Simulation summary

Mg3Te2S in Cc, (001) plane strained biaxially by +1.5%; LDA; theoretical band gap 2.1 eV
Rh2O3(II)-type gallium sesquioxide, -2% [001] uniaxial strain; PBEsol; energy relative to the unstrained cell 3.445 meV/atom; uniaxial stress, positive in tension -5.895 GPa
ordered In0.75Ga0.25Se0.25S0.75 in Pm, (001) plane strained biaxially by -2%; PBEsol (remark: doubtful: it relaxed to a cell whose proportions differ from the given one's by over 8%); theoretical smallest direct gap 1.421 eV
PtAu2Cu in Cmmm; LDA; density of states within about 0.2 eV of the Fermi level 0.335 states/eV per atom; mean Fermi velocity 7.825 10⁵ m/s
ordered Sn0.25Ge0.5Si0.25O2 in P2/m; HSE06; theoretical smallest direct gap 3.900 eV
TiAs2S6 in R3, (0001) plane strained biaxially by +1.5%; HSE06+D3; lattice constant a 6.282 Å; lattice constant c 19.88 Å; density 2.861 g/cm³; mean distance to the nearest neighbour 2.200 Å; shortest distance from As to its first shell of neighbours 2.169 Å; longest distance from As to its first shell of neighbours 2.346 Å
Al2InAs2P in Pm; PBEsol; theoretical smallest direct gap 1.405 eV
AuFe4Sc in F-43m; MACE-MPA-0 (machine-learned potential); volume 14 Å³ per atom
Zr5V in C2/m; HSE06; density of states within about 0.2 eV of the Fermi level 1.101 states/eV per atom
SnPb2SSe2 in P-3m1, (10-10) plane strained biaxially by +1%; BEEF-vdW (remark: without LO-TO splitting); highest zone-center phonon 191 cm⁻¹
CoAsO4 in C2/m, at 2 GPa; r2SCAN+D3(BJ); volume 10 Å³ per atom
Bi2Sb4O8Te in P-1; HSE06; theoretical band gap 2.3 eV
Pd5Ru in P-62m; PBEsol; elastic constant C44 42.48 GPa; Poisson's ratio (Hill average) 0.372; longitudinal speed of sound in a polycrystal 5.037 km/s; transverse speed of sound in a polycrystal 2.272 km/s; elastic Debye temperature 313.8 K
ZnNiLa in P4/nmm; HSE06; theoretical band gap 0.0 eV
AlGa6AsSb6 in Imm2, uniaxial [100] strain of +1%, laterally clamped; PET-OMAD-S (machine-learned potential) (remark: without LO-TO splitting); highest zone-center phonon 315 cm⁻¹
Ni2Y2Te in P-6m2, (0001) plane strained biaxially by +2%; SevenNet-0 (machine-learned potential); lowest optical phonon at the zone centre (negative if imaginary) 83.64 cm⁻¹
ordered LiBa0.5Ca0.5Sb0.25As0.75 in Cm; HSE06; mean distance from As to its 3 nearest neighbours 2.660 Å; mean distance from Sb to its 3 nearest neighbours 2.737 Å
keutschite (Cu2AgAsS4); HISS; theoretical smallest direct gap 2.198 eV; hole mass (harmonic mean over directions) 0.475 m_e
GaNbF6 in P312, (0001) plane strained biaxially by +0.8%; PBEsol; theoretical band gap 3.2 eV
ordered CdSiP0.5Sb0.5As in C2; r2SCAN0; theoretical smallest direct gap 2.134 eV
ordered In0.4Al0.6P0.2As0.8 in I-4m2, [001], [100] shear strain component = +3.6%; PBEsol; energy relative to the unstrained cell 4.350 meV/atom; shear stress 1.595 GPa
cuprite (red copper oxide), [110], [001] shear strain component = +1.5%; LDA; energy relative to the unstrained cell -0.040 meV/atom; shear stress -0.126 GPa
LaCd2 in Fd-3m; r2SCAN; phonon-limited resistivity at 300 K 40 μΩ cm
Pb5SrS6 in C2/m; r2SCAN+SOC; electron effective mass 0.20 electron masses
LaInSi2 in P-3m1, -4.5% biaxial strain in the (11-20) plane, other dimensions held; r2SCAN (remark: without LO-TO splitting); highest zone-center phonon 354 cm⁻¹
orthorhombic copper metagermanate, -0.5% [010] uniaxial strain; rVV10 (remark: not the ground state); volume 12 Å³ per atom; vs measured: unstrained CuGeO3 (Pmma): volume 11.98 Å³/atom (diffraction)
Mg6NbV2Pb3 in C2/m; MACE-MPA-0 (machine-learned potential); volume 21 Å³ per atom
ordered Mg0.75Zn0.25O in Cmmm, (001) plane strained biaxially by +1.2%; HSE06; theoretical band gap 5.1 eV
MgO in Fm-3m, +1.5% shear strain between [001] and [110]; PBEsol (remark: without LO-TO splitting); highest zone-center phonon 388 cm⁻¹; vs measured: unstrained MgO (rocksalt, Fm-3m): highest zone-centre phonon 396 cm⁻¹ (single crystal, 300 K, infrared spectroscopic ellipsometry)
TiNb2CN2 in P3m1; PBEsol (remark: without LO-TO splitting); highest zone-center phonon 666 cm⁻¹
YKTe2 in R3m; HSE06; theoretical band gap 2.1 eV
strontium pyroantimonate in Imma, (001) plane strained biaxially by -0.8%; r2SCAN; longest distance from O to its first shell of neighbours 2.019 Å; strain normal to the (001) plane 0.521 %